First-principles data

At the r²SCAN, against HSE06's band edges level, H vacancy in Ba4Sr4Ca4H5F19 (P-42m) shows a defect's donor level, below the conduction-band bottom of 1.15 eV, a defect's acceptor level, above the valence-band top of 4.38 eV and a defect's deepest level, from the nearer band edge of 1.15 eV. At the r²SCAN+rVV10 level, a SbTe$_5$(10-2) slab (P2/m, monoclinic) (remark: perhaps lowered by a distortion) shows a surface energy of 0.30 J/m2. According to r²SCAN, a Sc$_2$ON(100) slab (I4$_1$/amd, tetragonal) has a surface energy of 1.39 J/m2. At the HSE level, MgSnP$_2$ (P-4m2, tetragonal) shows a theoretical band gap of 1.43 eV. According to r²SCAN, Co$_3$RhIr$_2$ (P-62m, hexagonal) has a volume of 12.8 Å³/atom. At the HSE level, NaAl$_2$TaN$_4$ (P-3m1, trigonal) shows a theoretical band gap of 1.82 eV. According to r²SCAN+D4, ordered W$_{0.5}$Mo$_{0.5}$O$_3$ (Pmn2$_1$, orthorhombic) has a formation energy of -2.17 eV/atom. When InTe (tetragonal, I4/mcm) is measured, the density is 6.29 g/cm³. At the r²SCAN+rVV10 level, indium(II) telluride (InTe) (R-3m, rhombohedral) shows a density of 5.60 g/cm³, an energy above competing phases of -37 meV/atom and a cohesive energy of 3.01 eV/atom. At the r²SCAN level, a CaPt$_2$Ga$_2$(112) slab (I4/mmm, tetragonal) shows a work function of 4.00 eV. In the lab, BaCu2GeS4 (P3121) shows a band gap of 2.47 eV (powder). According to HSE, BaCu2GeS4 (P3121) has a theoretical least direct gap of 2.37 eV and a theoretical band gap with spin-orbit coupling of 2.36 eV. At the r²SCAN level, an Ag$_{23}$PbCdO$_4$(PO$_4$)$_7$(-111) slab (P1, triclinic) shows a surface energy of 0.47 J/m2. At the r²SCAN level, Pt$_4$B (P-3m1, trigonal) shows a formation energy of -0.11 eV/atom.